First-principles data

BEEF-vdW gives ordered Ta₁.₅Nb₂.₅W₃ [Amm2] (remark: doubtful: it includes the strain energy of another functional's geometry) a formation energy referenced to the I4/mmm phases of Ta₄W₃ and Nb₄W₃ of 0.708 meV atom⁻¹.
GGA-PBEsol gives a slab cut parallel to the (101̄0) plane of Pt₂Nb₃Ti₄ (thickness t ≈ 8 Å (ordered-cell indices), Au substitution at the outermost Pt sites) an average distance from each atom to its closest neighbor of 2.647 Å, a separation of the outermost nuclei along the surface normal of 6.255 Å and a nearest-neighbour distance from a substitution site to the rest of the slab of 2.656 Å.
r2SCAN meta-GGA gives Se incorporated on the Te sublattice in Cu₃TeS₃F [R3m] (1-in-4 replacement) a substitution energy E_sub of 0.29 eV.
GGA-PBEsol predicts that Zr3Co4Ge4 [Immm] has a vt (polycrystal) of 3.376 km/s and a Debye characteristic temperature from elastic data of 458.9 K.
HSE06 hybrid DFT gives a 2D sheet of ZrSnO₃ [R3̄] (thickness 1 layer) a theoretical min. direct gap of 4.423 eV.
vdW-DF-C09 predicts that the (100) surface of BaAg2SnS2Se2 [C2] (8.2 Å film) has an IP of 5.32 eV.
BEEF-vdW gives Ni₂PdFe₂Mn (110) [P4/mmm] (d_slab = 3.7 Å) an electronic DOS in a window of about ±0.2 eV centered on the Fermi energy of 1.040 states/eV per atom and a largest on-site spin moment of 3.873 μ_B.
GGA-PBEsol gives Cd2HgS3 [Cmc21] a theoretical VBM–CBM gap of 0.49 eV.
GGA-PBEsol predicts that the (101) surface of Hf2TaGe2 [P4/mbm] (9.8 Å film) has a vacuum work function of 3.97 eV.
MACE-MPA-0 (machine-learned potential) gives Co incorporated on the Nb sublattice in WC-type niobium(III) nitride (1-in-18 replacement) a substitution energy E_sub of 3.09 eV.
GGA-PBEsol predicts that NiLuLiGe [F4̄3m] has a bulk modulus B0 of 105 GPa.
rVV10 gives a 2D sheet of ThNAt [P4/nmm] (2-layer stack) an energy of cleavage of 0.37 J m⁻².
r2SCAN meta-GGA gives NiCoIr₂ [I4̄m2] a C13 of 231.9 GPa, a C33 of 524.1 GPa, a C44 of 211.4 GPa, a Poisson's ratio from the Hill-averaged bulk and shear moduli of 0.275, a longitudinal sound velocity vl (polycrystalline) of 5.660 km/s and a vt (polycrystal) of 3.153 km/s.
r2SCAN meta-GGA predicts that rock-salt gallium monotelluride (110) [Fm3̄m] (d_slab = 8.2 Å) has a surface energy per unit area of 0.29 J m⁻².
r2SCAN+D4 gives ordered Ga₀.₅Al₀.₅As₀.₅Sb₀.₅ (112̄0) [R3m] (d_slab = 10.4 Å) an IP of 5.07 eV.
In experiments on Cd0.5Zn0.5S0.5Se0.5 (wurtzite, P63mc), the band gap is 2.43 eV (film, 300 K, optical transmission). DD-RSH-CAM predicts that a neutral Se vacancy (site 2 of 4) in CdZnSSe [Pm] (32-atom cell) has a theoretical widest DOS gap near the Fermi level EF of 2.502 eV and a theoretical occupied-unoccupied gap of 2.502 eV.